* PbNbS2 (P63/mmc): r2SCAN ρel-ph (T = 300 K, lowest-resistivity direction) 14.61 uOhm cm, electrical resistivity anisotropy ratio (max/min) 3.29, Ziman resistivity ρe-ph at T = 77 K (r²SCAN) 3.39 uOhm cm, temperature coefficient of the phonon-limited resistivity at 300 K in r2SCAN 0.37 % per K, τ_Drude (300 K, r2SCAN) 13.8 fs, plasma energy ħω_p (r2SCAN) 4.31 eV
* rutile-type O2Zr: r2SCAN (remark: without LO-TO splitting) highest-frequency Γ mode without LO–TO splitting 779 cm^-1 [observed: O2Zr (monoclinic, P21/c): highest zone-centre phonon = 753 cm⁻¹ (powder, Raman spectroscopy)]
* Yb (Fm-3m, #225): r2SCAN formation energy from the elements 0.00 eV atom⁻¹
* F2I2Ir (Cmmm, #65): rev-vdW-DF2 formation energy from the elements -0.89 eV atom⁻¹
* CCaI3NS (P-1, #2): r2SCAN+rVV10 (remark: without LO-TO splitting) highest-frequency Γ mode without LO–TO splitting 2172 cm^-1
* BiNaS2 (P4/nmm, #129): r2SCAN+rVV10 total magnetic moment per atom 0.00 Bohr magnetons per atom
* ErTl3 (Pm-3m): r2SCAN (remark: 4f levels left out) calculated electronic band gap 0.00 eV
* rock-salt LaSe: PBEsol, Reuss's bound at 300 K BR (300 K, PBEsol) 74 GPa [observed: bulk modulus = 74 GPa (powder, synchrotron X-ray diffraction in a diamond anvil cell)]
* Cs2F4Pb (Pbcn, #60): r2SCAN crystallographic density Dx 5.28 g cm⁻³, cohesive energy per atom 3.85 eV atom⁻¹
* AsCuP (P2_1/c, #14): r2SCAN energy relative to competing phases 23 meV/atom
* BiBr2F (Immm, #71): vdW-DF-cx total magnetic moment per atom 0.00 Bohr magnetons per atom
* AlAsCa (I4/mmm, #139): PBEsol crystallographic density Dx 3.75 g cm⁻³, DOS(EF) 0.41 per eV per atom
* LiRhO2 (Fd-3m), temperature: 300: Boltzmann equation in r2SCAN mean phonon Γ/ω at 300 K (r2SCAN BTE) 8.5 %
* HfLiRh2 (Fm-3m, #225): isotropic Eliashberg theory in PBEsol superconducting transition temperature from isotropic Eliashberg theory 0.0 K
* Ge3Sr (Pm-3m, #221), wavelength: 532, thickness: 10: PBEsol minimum plasma energy over polarizations 4.95 eV, ωp,mid/ωp,max (principal values) 1, reflectance at 532 nm 83 %, plasmonic quality factor −ε1/ε2 at 532 nm 1.79, CIE L* 93, a* -1
* AuNiSr4 (Pmc2_1, #26), wavelength: 633, thickness: 10: PBEsol a* 3, b* color value (+ yellow, − blue) -1, CIELAB chroma 3, α_sol (flat surface) 40 %, visible light transmittance of a film 10 nm thick 44 %, width of the hyperbolic energy window 0.00 eV
* BBe2Pd (P-3m1, #164): r2SCAN crystallographic density Dx 5.62 g cm⁻³, energy relative to competing phases 363 meV/atom, cohesive energy per atom 4.46 eV atom⁻¹, DOS(EF) 0.36 per eV per atom
* AuBi2GeTe5 (P2/m, #10): HSE06 calculated minimum direct band gap 0.90 eV
* zinc-blende AlSb, carriers: holes: PBEsol, with HSE06's band energies μh (best axis, full matrix elements) 520 cm² V⁻¹ s⁻¹, weighted hole mobility μ(m*_DOS/me)^(3/2) 250 cm² V⁻¹ s⁻¹, momentum scattering time of holes 120 fs, magnitude of the Seebeck coefficient at a hole concentration of 10¹⁸ cm⁻³ in that model 370 uV/K, relative contribution of acoustic phonons to the hole resistivity 30 %, m*_DOS,h (HSE06 bands) 0.61 m0
* BN (P-6m2, #187): r2SCAN crystallographic density Dx 2.03 g cm⁻³, energy relative to competing phases 8 meV/atom, cohesive energy per atom 6.86 eV atom⁻¹ [observed: BN (cubic, F-43m): density = 3.48 g/cm³ (theoretical full density); BN (zincblende, F-43m): cohesive energy = 6.8 eV per atom]
* Ge2O6Te (P-31m, #162): r2SCAN crystallographic density Dx 6.22 g cm⁻³, energy relative to competing phases 114 meV/atom, cohesive energy per atom 4.46 eV atom⁻¹
* In2ScSn2 (Cmmm, #65): PBE total magnetic moment per atom 0.00 Bohr magnetons per atom
* BF2O3P (Cc, #9), gap: G0W0: the Bethe-Salpeter equation (on r2SCAN's bands, from G0W0's gap) calculated energy of the lowest optically active exciton (with Eg from G0W0) 10.25 eV
* Cl3Cs2I3Zr (R3m, #160): the Bethe-Salpeter equation (on r2SCAN's bands) Bethe-Salpeter binding energy Eb of the first singlet exciton 1.134 eV, energy of the first bright exciton relative to the lowest singlet exciton 95 meV, ΔEST 120.8 meV
* AsCoLi (P-62m, #189): r2SCAN crystallographic density Dx 5.89 g cm⁻³, energy relative to competing phases 96 meV/atom, cohesive energy per atom 3.43 eV atom⁻¹, DOS(EF) 0.41 per eV per atom
* H3HfTa (P4/nmm, #129), element: H: PET-OMat, harmonic (on a structure that the potential relaxed and DFT didn't) frequency of the softest zone-centre optic mode with a machine-learning interatomic potential (negative when imaginary) 81 cm^-1, MLIP highest zone-center phonon frequency without the non-analytical correction 1360 cm^-1, lowest phonon frequency at cell-doubling wavevectors from a machine-learning potential (negative if imaginary) 36 cm^-1, frequency of the most unstable phonon mode with a machine-learned interatomic potential (negative, or 0 if all modes are stable) 0 cm^-1, phonon ω_max (MLIP) 1398 cm^-1, average phonon frequency from a machine-learning interatomic potential 786 cm^-1
* F3PbRb (R3c, #161): HSE06 calculated electronic band gap 5.14 eV
* stannite Cu2SiTe4Zn: r2SCAN average volume per atom 26.6 A^3/atom
* Hg2Mo2O7 (P-1, #2): HSE06 calculated electronic band gap 3.22 eV
* BaFPZn (P4/nmm, #129), temperature: 300: Boltzmann equation in PET-MAD, on a structure that the potential relaxed and DFT didn't wave-like tunneling fraction of κL at 300 K from the Boltzmann transport equation with a machine learning potential 3 %, relative contribution of four-phonon processes to the scattering of heat-carrying modes at 300 K, from the Boltzmann transport equation with a machine-learned potential 7 %, phonon MFP at 50% of cumulative κL at 300 K from the Boltzmann transport equation with an MLIP 27.7 nm
* SeSn (P2_13, #198): r2SCAN electron DOS mass 0.93 m0, m*e along the lightest axis 0.33 m0, heaviest principal electron mass 0.33 m0, energy of the next band above the CBM at the same k-point, relative to the CBM 0.00 eV, hole density-of-states effective mass 0.65 m0, effective hole mass mh* along the direction of smallest mass 0.24 m0 [observed: SeSn (orthorhombic, distorted NaCl, Pnma): hole mass = 0.15 m_e]
* CuEr3S7Si (P6_3, #173): HSE06 (remark: 4f levels left out) calculated electronic band gap 2.79 eV